DFT results

1. MnAl6 (Cmcm), Au substituting for Al (site 1 of 3), 1 in 24: r2SCAN meta-GGA lattice parameter a 7.492 Å, unit-cell edge length b 6.391 Å, lattice parameter c 8.796 Å, average nearest-neighbor distance at the 11-coordinate dopant site 2.747 Å, relative change in volume per atom 0.666 %
2. Fe$_{2}$B$_{2}$O$_{5}$ (iron pyroborate) (No. 2): DFT (PBEsol) lattice parameter a 3.063 Å, unit-cell edge length b 6.475 Å, lattice parameter c 8.824 Å; vs experiment: a = 3.231, b = 6.157, c = 9.355 Å (single crystal, single-crystal diffraction, on the paper's own axes)
3. GdTaO4 (P2/c), Ti substituting for Ta, 1 in 4: DFT (PBEsol) lattice parameter a 5.116 Å, unit-cell edge length b 5.442 Å, lattice parameter c 5.335 Å, average nearest-neighbor distance at the 6-coordinate dopant site 2.012 Å, relative change in volume per atom -1.145 %
4. YbAuSb, (10$\bar{1}$0) slab, ~8 Å thick: DFT (PBEsol) lattice parameter a 4.656 Å, unit-cell edge length b 7.405 Å, average distance from each atom to its closest neighbor 2.829 Å, vertical height h between the lowest and highest atoms 6.877 Å
5. MgPd$_{2}$Al$_{2}$ (No. 2): r2SCAN meta-GGA lattice parameter a 3.091 Å, unit-cell edge length b 4.226 Å, lattice parameter c 6.682 Å, crystal density 6.011 g/cm3, average distance from each atom to its closest neighbor 2.611 Å, mean bond length at the Pd site for 11-fold coordination 2.809 Å
6. Li2MgZnN2 (R3m): r2SCAN meta-GGA lattice parameter a 3.475 Å, lattice parameter c 16.99 Å
7. Ag2ZnSiO4 (Pc), Be substituting for Zn, 1 in 4: HSE06 hybrid DFT lattice parameter a 5.384 Å, unit-cell edge length b 5.427 Å, lattice parameter c 8.755 Å, average nearest-neighbor distance at the 4-coordinate dopant site 1.668 Å, relative change in volume per atom -3.896 %
8. ZnGaSnSb$_{3}$ (No. 44): DFT (PBEsol) lattice parameter a 4.414 Å, unit-cell edge length b 4.435 Å, lattice parameter c 18.57 Å, crystal density 5.655 g/cm3, average distance from each atom to its closest neighbor 2.666 Å, min. internuclear distance 2.612 Å
9. V$_{3}$Si (trivanadium silicide) (No. 5): r2SCAN meta-GGA lattice parameter a 10.52 Å, unit-cell edge length b 9.343 Å, lattice parameter c 4.833 Å
10. Fe$_{5}$Co$_{6}$Si (No. 71): r2SCAN meta-GGA lattice parameter a 4.001 Å, unit-cell edge length b 5.638 Å, lattice parameter c 12.02 Å
11. L12 NbRu3 (Pm-3m), Al substituting for Nb, 1 in 8: r2SCAN meta-GGA lattice parameter a 3.863 Å, average nearest-neighbor distance at the 12-coordinate dopant site 2.693 Å, relative change in volume per atom -0.635 %
12. RhAl$_{3}$ (No. 136), Ga$_{\mathrm{Al}}$ (2-fold site), site fraction 1/24: r2SCAN meta-GGA lattice parameter a 6.517 Å, lattice parameter c 6.367 Å, average nearest-neighbor distance at the 2-coordinate dopant site 2.473 Å, relative change in volume per atom 0.074 %
13. Hf2SnGeO8 (Pmmm): HSE06 hybrid DFT lattice parameter a 3.128 Å, unit-cell edge length b 6.627 Å, lattice parameter c 6.748 Å
14. L12 CoPt$_{3}$, Ti$_{\mathrm{Co}}$, site fraction 1/8: DFT (PBEsol) lattice parameter a 3.840 Å, average nearest-neighbor distance at the 12-coordinate dopant site 2.721 Å, relative change in volume per atom 0.759 %
15. ZrTi$_{2}$N (No. 65): r2SCAN meta-GGA lattice parameter a 4.664 Å, unit-cell edge length b 8.495 Å, lattice parameter c 3.057 Å
16. Rh$_{2}$PtCuAl$_{8}$ (No. 21), Pd$_{\mathrm{Cu}}$, site fraction 1/4: r2SCAN meta-GGA lattice parameter a 5.327 Å, unit-cell edge length b 8.403 Å, lattice parameter c 8.357 Å, average nearest-neighbor distance at the 10-coordinate dopant site 2.621 Å, relative change in volume per atom 0.624 %